crystal  symmetry  system  theory  result  measured
Sn3C2Ge  I-4m2  +0.75% uniaxial strain along [110]  r2SCAN+D3(BJ)  computed band-gap energy 0.00 eV  -
Ba2CaWO6  I4/m  -  hybrid DFT (HSE06)  computed direct band gap 4.276 eV  band gap = 3.6 eV (powder, diffuse reflectance)
BiSb5Se9  -  atomically thin sheet  WC  ionisation energy 5.48 eV  -
orthorhombic MnP  Pnma  -1.5% uniaxial strain along [010]  DFT-PBE  lattice constant a 5.199 Å; length of lattice vector b 3.107 Å; c-axis length 5.864 Å; density 6.024 g/cc; average nearest-neighbor distance 2.263 Å; shortest P–neighbor distance in the first coordination shell 2.263 Å  MnP (Pnma): a = 5.26, b = 3.173, c = 5.916 Å (diffraction, on the paper's own axes); unstrained MnP (Pnma): density = 5.776 g/cm³ (X-ray)